Calculated properties

Sn (C2/m) by DFT (r2SCAN) → cell volume per atom 34 Å³ per atom; vs experimental value: Sn (I41/amd): volume = 27.05 Å³/atom (diffraction)
La2ReO6 (I4/mmm) by DFT (PBE) → cell volume per atom 14 Å³ per atom